Computed values

ReMo3S8 (space group P-6m2) | GFN1-xTB (tight binding) (remark: doubtful: it relaxed to a cell whose proportions differ from the given one's by over 8%) | mean atomic volume: 18 Å^3/atom
CdMgTe2 (space group R3m) | vdW-DF-C09 | mean atomic volume: 34 Å^3/atom
ZrHf (space group P-6m2) | DFT (PBE) | mean atomic volume: 23 Å^3/atom
Sn4Cu (space group Ccce) | CHGNet 0.3.0 (machine-learned potential) | mean atomic volume: 25 Å^3/atom
CoLiF4 (space group P21/c), -1% uniaxial strain along [100] | DFT (PBE) (remark: not the ground state) | mean atomic volume: 11 Å^3/atom; vs measured: unstrained CoLiF4 (P21/c): volume = 10.65 Å³/atom (diffraction)
rock-salt NbC | r2SCAN meta-GGA | mean atomic volume: 11 Å^3/atom; vs measured: volume = 11.16 Å³/atom (diffraction)
W2GeSi3 (space group Cm), -2.4% biaxial strain in the (001) plane | MACE-MPA-0 (machine-learned potential) | mean atomic volume: 14 Å^3/atom
BiInNi2 (space group P4mm), at 16 GPa | DFT (PBE) | mean atomic volume: 16 Å^3/atom
Sc2Bi2Se3Te3 (space group Cm) | PBE+D3(BJ) | mean atomic volume: 29 Å^3/atom
Se (space group P3121), +1% uniaxial strain along [0001] | DFT-LDA | mean atomic volume: 24 Å^3/atom; vs measured: unstrained Se (P3121): volume = 26.10 Å³/atom (diffraction)
Sc2YN3 (space group I4/mmm) | BLYP | mean atomic volume: 13 Å^3/atom
Li3Mn14Ag (space group Cm) | DFT (PBE) | mean atomic volume: 13 Å^3/atom
SnAgLi2 (space group Fm-3m) | DFT (PBEsol) | mean atomic volume: 17 Å^3/atom; vs measured: volume = 17.68 Å³/atom (diffraction)
α-AlLi3H6, +2% uniaxial strain along [0001] | DFT (PBEsol) | mean atomic volume: 9 Å^3/atom; vs measured: unstrained AlLi3H6 (R-3): volume = 8.94 Å³/atom (diffraction)
MgO (space group P63mc) | rigid-ion Morse (force field) | mean atomic volume: 12 Å^3/atom; vs measured: MgO (Fm-3m): volume = 9.28 Å³/atom (77 K, diffraction)
MnTiCa2O6 (space group P4/mmm) | DFT (PBEsol) (remark: not the ground state) | mean atomic volume: 11 Å^3/atom